We ran r2SCAN and r2SCAN+rVV10 on BiI₃ (space group P-31m) and found that its electronic permittivity is 6.09, its ionic permittivity is 7.34, its refractive index is 2.47, its birefringence is 0.335, its reflectance below the gap is 0.179 and its electronic polarisability is 25.8 Å³ per formula unit. In experiments on BiI3 (R-3), the electronic permittivity is 6.4 (along c), the refractive index is 3.13 (single crystal, at 1000 nm) and the size of the birefringence is 0.22 (single crystal, at 1200 nm, 295 K, uniaxial negative).

When n-type conduction in In₂Se₃TeZn (space group P1) is calculated with r2SCAN + SOC, the Seebeck coefficient at 300 K (doping 1e+18 per cm³) is -250 μV/K, the Seebeck coefficient at 300 K (doping 1e+19 per cm³) is -92 μV/K and the Seebeck coefficient at 300 K (doping 1e+20 per cm³) is -29 μV/K.